First-principles data

With r²SCAN+D4, we obtain for L10 NbIr a mean atomic volume of 15.7 Å³/atom. Experimentally, it has a volume of 15.66 Å³/atom (diffraction).

With r²SCAN+rVV10, we obtain for TlPbI3 (Cmcm) a formation energy per atom of -0.73 eV atom⁻¹.

Calculations on fergusonite LaNbO$_4$ (#15) with r²SCAN (remark: of the electrons alone, at long wavelengths) yield a real part of the refractive index of 2.10 and a n$_{max}$ − n$_{min}$ of 0.0920. When LaNbO4 (C2/c) is measured, the refractive index is 2.187 (fergusonite, single crystal, greatest principal value).

With HSEsol, we obtain for KPb$_2$Cl$_5$ (#14) (remark: it relaxed far from the starting structure) a formation energy per atom of -1.47 eV atom⁻¹.

Calculations on alpha-GeSe (#62) with MS2 yield a formation energy per atom of -0.17 eV atom⁻¹. In experiments on GeSe (Pnma), the formation enthalpy is -50.3 kJ/mol (298.15 K).

With AM05, we obtain for Ti$_4$Ni$_2$O (#227) a K$_0$ of 189 GPa.

Calculations on Ba$_4$B$_{11}$O$_{20}$F (#36) with vdW-DF-cx yield a formation energy per atom of -2.79 eV atom⁻¹.

Calculations on layered Cs$_3$Sb$_2$I$_9$ with PBEsol yield a unit cell dimension a of 8.348 Å and a c-axis lattice parameter of 10.304 Å. Measurements on Cs3Sb2I9 (P-3m1) find a = 8.407, c = 10.399 Å (layered polymorph, 300 K, powder XRD).

With r²SCAN, corrected for spin-orbit coupling, we obtain for tetragonal BiOBr (P4/nmm) a theoretical lowest direct bandgap of 2.46 eV. When BiOBr (P4/nmm) is measured, the smallest direct gap is 3.0 eV (293 K, optical absorption).

Calculations on calcite-type CoCO$_3$ with PBE0, Reuss's bound, as under hydrostatic pressure yield a K$_0$ of 123 GPa. Measurements on it find a bulk modulus of 125 GPa.

With HSEsol, we obtain for monoclinic Li$_2$CO$_3$ a theoretical bandgap energy of 7.22 eV. As measured, Li2CO3 (C2/c) has an optical gap of 7.5 eV (roughly, between 7.1 and 7.6 eV by the onset's assumed shape, at 295 K, by reflection electron energy loss spectroscopy).

Calculations on Tl2Hg3Se4 (C2/c) with r²SCAN+D3 yield a mean atomic volume of 28.0 Å³/atom. Measurements on it find a volume of 27.26 Å³/atom (293 K, diffraction).

Calculations on Ba$_2$YGaTe$_5$ (#36) with BLYP yield a unit cell dimension a of 4.587 Å, a lattice parameter b of 21.231 Å and a c-axis lattice parameter of 14.617 Å. Measurements on Ba2YGaTe5 (Cmc21) find a = 4.441, b = 20.035, c = 14.053 Å (153 K, diffraction, on the paper's own axes).

Calculations on ilmenite FeTiO$_3$ (#148) with r²SCAN+U yield a mean atomic volume of 10.6 Å³/atom. As measured, it has a volume of 10.53 Å³/atom (diffraction).

Calculations on klockmannite CuSe with HSEsol yield a unit cell dimension a of 3.968 Å and a c-axis lattice parameter of 17.130 Å. Experimentally, it has a = 3.938, c = 17.25 Å (diffraction).

With r²SCAN0, we obtain for K$_2$O$_2$ (#64) a theoretical bandgap energy of 5.07 eV.

Calculations on alpha-Mg$_3$Bi$_2$ with HSEsol yield a K$_0$ of 43 GPa. In the lab, it shows a bulk modulus of 37 GPa (trigonal CaAl2Si2-type, 300 K, equation of state fit to powder XRD).

With r²SCAN+D3, we obtain for covellite CuS a mean atomic volume of 16.4 Å³/atom. In experiments on CuS (P63/mmc), the volume is 17.01 Å³/atom (diffraction).

With r²SCAN, we obtain for K$_3$B$_6$O$_{10}$Cl (#160) a formation energy per atom of -2.55 eV atom⁻¹.

Calculations on CsCuS6 (P-1) (on the r2SCAN+rVV10 structure) with CAM-B3LYP yield a theoretical lowest direct bandgap of 4.89 eV. Experiment gives it a band gap of 2.2 eV.

Calculations on Ni$_2$Si (#62) with PET-OMATPES (a learned potential that was trained on r²SCAN), at its own relaxed structure and not DFT's yield a mean atomic volume of 10.7 Å³/atom. Experimentally, it has a volume of 10.92 Å³/atom (diffraction).

Calculations on Cr3Ir (Pm-3n) with r²SCAN0 yield a formation energy per atom of 0.09 eV atom⁻¹.

With PBE0, we obtain for Rh$_2$O$_3$ (#167) a formation energy per atom of -0.92 eV atom⁻¹. Experiment gives Rh2O3 (phase not stated) a formation enthalpy of -383 kJ/mol (298 K).

Calculations on hP12-WB2 (P63/mmc) with r²SCAN+rVV10 yield an atomization energy per atom of 7.34 eV atom⁻¹.

Calculations on hcp Tm with revTPSS yield a P-wave velocity of 3.10 km s⁻¹, a speed of sound (shear) of 1.86 km s⁻¹ and a Debye temperature of 199 K. Experimentally, Tm (P63/mmc) has a longitudinal speed of sound of 3.02 km/s, a transverse speed of sound of 1.77 km/s and a Debye temperature of 191 K (298 K, from elastic constants).

Calculations on spinel Fe$_2$GeO$_4$ with PBE0 yield a μ$_{spin}$(Fe) of 3.49 μ_B. In the lab, Fe2GeO4 (Fd-3m) shows an ordered moment of 4.05 μB (for Fe, the largest amplitude of a modulated moment, at 1.8 K, by neutron diffraction, on a powder).

With AFQMC, we obtain for Sb$_2$O$_5$ (#15) (with r2SCAN cell and atomic positions) an atomization energy per atom of 4.13 eV atom⁻¹. Measurements on Sb2O5 (C2/c) find a cohesive energy of 4.2 eV per atom.

Calculations on scheelite-type BaMoO4 (I41/a) with BLYP (remark: of the electrons alone, at long wavelengths) yield a real part of the refractive index of 1.83 and a n$_{max}$ − n$_{min}$ of 0.0132.

With PBE+D3, we obtain for Tl$_2$BiP$_2$S$_7$ (#15) (remark: D3 may have made this false) a mean atomic volume of 25.4 Å³/atom. Experiment gives it a volume of 25.30 Å³/atom (175 K, diffraction).

With PBE, we obtain for orthorhombic Cr$_3$C$_2$ a μ$_{spin}$(Cr) of 0.00 μ_B and a μ$_{spin}$(C) of 0.00 μ_B.

With PET-MAD (a learned potential that was trained on r²SCAN), at its own relaxed structure and not DFT's, we obtain for Ca$_3$WO$_6$ (#14) a mean atomic volume of 12.8 Å³/atom. In the lab, Ca3WO6 (P21/c) shows a volume of 12.91 Å³/atom (diffraction).

With vdW-DF2, we obtain for Tm$_2$CdS$_4$ thiospinel a unit cell dimension a of 11.398 Å. Experiment gives it a = 11.1 Å (spinel).